DFT results

GGA-PBE predicts that cubic perovskite PbHfO3 (started as Pm-3m) has a ΔEf of -2.53 eV/atom.
GGA-PBEsol gives BaCuZrO4 in I4mm (at 4 GPa) (remark: doubtful) a D(E) averaged from about 0.2 eV below to about 0.2 eV above EF of 0.100 states/eV per atom.
GGA-PBE gives Ir3Pt in Cmmm (+2.4% uniaxial strain along [100]) a D(E) averaged from about 0.2 eV below to about 0.2 eV above EF of 1.333 states/eV per atom, a strain-induced change in total energy of 10.87 meV per atom and an axial stress under uniaxial loading (tensile positive) of 9.200 GPa.
r²SCAN predicts that GeSiO4 in P2 (on the lattice of SnSiO4) (remark: without LO-TO splitting) has an ω_max(Γ) of 1109 cm^-1.
PBE+D3 predicts that trigonal Te has a volume per atom of 33.0 Å³/atom. In experiments on it, the volume is 33.77 Å³/atom (diffraction).
LDA predicts that Ba2AlTaO6 in P4/mmm has a volume per atom of 12.5 Å³/atom.
LAK gives an atomically thin sheet of SnS a theoretical direct gap Eg,dir of 3.066 eV.
SCAN predicts that AlBP2 in R3m has a theoretical direct gap Eg,dir of 1.925 eV.
GGA-PBEsol gives Na2CaZrO4 in C2/m a volume per atom of 12.9 Å³/atom.
r²SCAN predicts that NbWO5 in I4mm (at 2 GPa) has a D(E) averaged from about 0.2 eV below to about 0.2 eV above EF of 0.268 states/eV per atom.
GGA-PBEsol gives wurtzite BAs in P6_3mc a modulus of rigidity (Hill average) of 129.7 GPa, a modulus of elasticity (Hill average) of 297.8 GPa, an elastic stiffness constant C11 of 332.1 GPa, an elastic stiffness constant C12 of 59.21 GPa and an elastic stiffness constant C13 of 28.23 GPa. Experiment gives BAs (cubic, F-43m) a Young's modulus of 388 GPa (single crystal). Experiment gives BAs (zinc blende, F-43m) a shear modulus of 128 GPa (single crystal, from measured elastic constants).
PET-OMat-S (machine-learned potential) predicts that Ir2TlSi2 in P-3m1 has a lowest zone-center optical phonon frequency (negative if imaginary) of -37.25 cm^-1.
rev-vdW-DF2 gives AlSb in F-43m a volume per atom of 30.2 Å³/atom. Measurements on it find a volume of 28.86 Å³/atom (diffraction).
GGA-PBE gives Ag6GaBi in Pmm2 (-2.25% biaxial strain in the (001) plane) a cell parameter a of 3.093 Å, a unit cell dimension b of 9.423 Å, a unit-cell parameter c of 5.353 Å, a theoretical density of 9.853 g/cm³, an average nearest-neighbor distance ⟨dNN⟩ of 2.895 Å and a minimum first-shell coordination distance d_min of Ga of 2.952 Å.
EAM (force field) predicts that TaW4 in C2/m has a modulus of rigidity (Hill average) of 135.8 GPa, a modulus of elasticity (Hill average) of 351.3 GPa, a Poisson's ratio (Voigt–Reuss–Hill average) of 0.294, a longitudinal acoustic velocity (polycrystalline average) of 4.976 km s⁻¹, a transverse elastic wave velocity in the polycrystal of 2.689 km s⁻¹ and a Debye temperature from elastic wave velocities of 353.1 K. As measured, Ta0.20W0.80 (alloy, A2 (bcc), Im-3m) has a Debye temperature of 354 K (calorimetric, low-temperature limit). As measured, Ta0.2W0.8 (alloy, Im-3m) has a Young's modulus of 321 GPa (polycrystal, powder metallurgy, read from smoothed curve).
GGA-PBEsol gives CoCu in P-6m2 (+1.6% uniaxial strain along [11-20]) a magnetization M of 0.83 μB per atom.
GGA-PBEsol predicts that SiGe in P-6m2 (+2% uniaxial strain along [11-20]) has a volume per atom of 21.5 Å³/atom.
GGA-PBE gives ScGaZnO4 in R3m (on the lattice of InGaZnO4) a theoretical band-gap energy of 2.11 eV.
GGA-PBEsol predicts that In2GaP3 in Imm2 (-1.6% uniaxial strain along [010]) has a longest In–X distance (X = first-shell neighbor) of 2.536 Å and a mean transverse strain ε_trans of 0.420 %.
MACE-MPA-0+D3(BJ) (machine-learned potential) predicts that LiInSe2 in P-4m2 (remark: without LO-TO splitting) has an ω_max(Γ) of 390 cm^-1.
r²SCAN gives TaMoN2 in P3m1 (-0.5% uniaxial strain along [0001]) a cell parameter a of 2.893 Å, a unit-cell parameter c of 11.48 Å, a theoretical density of 12.18 g/cm³, an average nearest-neighbor distance ⟨dNN⟩ of 2.184 Å, a minimum first-shell coordination distance d_min of Mo of 2.142 Å and a longest Mo–X distance (X = first-shell neighbor) of 2.228 Å.
LDA+U gives cubic ZnTe a compression modulus of 56 GPa. Measurements on it find a bulk modulus of 51 GPa (zincblende).
r²SCAN gives bcc Cs a D(E) averaged from about 0.2 eV below to about 0.2 eV above EF of 1.178 states/eV per atom and a mean Fermi speed of 5.826 10⁵ m/s.
SevenNet-l3i5 (machine-learned potential) gives PdPtNi2Si4 in Pm a volume per atom of 13.7 Å³/atom.
GGA-PBEsol predicts that MgZn2S3 in Pmn2_1 (on the lattice of MgCd2S3) has an average electron effective mass of 0.17 m0.
GGA-PBEsol predicts that CoNi2Cu2 in I4/mmm has a D(E) averaged from about 0.2 eV below to about 0.2 eV above EF of 1.289 states/eV per atom, a spin polarisation in the vicinity of the Fermi level of -70.08 % and a largest on-site spin moment of 1.722 μB.
GGA-PBEsol gives Y3ReO8 in Cmcm a ΔEf of -2.93 eV/atom.
revPBE gives normal spinel CoGa2O4 (-1% uniaxial strain along [110]) a magnetization M of 0.00 μB per atom.
LDA predicts that Ga12PbSn in P4/mmm (at 6 GPa) (remark: doubtful) has a D(E) averaged from about 0.4 eV below to about 0.4 eV above EF of 0.492 states/eV per atom.
GGA-PBEsol gives YSc6InN8 in C2/m a ΔEf of -1.74 eV/atom.
HSE06@PBE gives GeSi2O6 in C2 (+1% biaxial strain in the (001) plane) a theoretical band-gap energy of 6.65 eV.
GGA-PBE gives K2NiF4-type Sr2HfO4 (+2% uniaxial strain along [100]) a volume per atom of 15.7 Å³/atom.